Calculated properties

PtMn in No. 166 by DFT (PBEsol) (remark: not the ground state; doubtful) => volume 12.9 A^3/atom; vs experiment: PtMn (P4/mmm): volume = 13.79 Å³/atom (diffraction)
MoWGe4 in Cmmm by MS-B86bl => volume 15.0 A^3/atom
Rb2ZrCl4Br2 in No. 139 by r2SCAN meta-GGA => volume 31.4 A^3/atom
NaAgAl2S4 in No. 82, (001) plane strained biaxially by -2% by r²SCAN+D3(BJ) => volume 21.5 A^3/atom
ZnZr2N in No. 166 by PET-OMat-S (machine-learned potential) => volume 16.3 A^3/atom
Y4AgGa in No. 123 by DFT (PBEsol) => volume 25.7 A^3/atom
TlPbTeCl in No. 160 by rSCAN => volume 34.6 A^3/atom
CaHgBr2 in R-3m by r²SCAN+rVV10+SOC => volume 34.2 A^3/atom
La2ZnGa in No. 123 by TM => volume 25.6 A^3/atom
K2Ag2ThS4 in No. 12, uniaxial strain ε = +0.8% along [100] by DFT (PBEsol) => volume 24.4 A^3/atom
Ca3SeC3 in No. 187, uniaxial strain ε = -1.5% along [0001] by rev-vdW-DF2 => volume 18.7 A^3/atom
YGaO2S in No. 99 by DFT (PBEsol) => volume 15.2 A^3/atom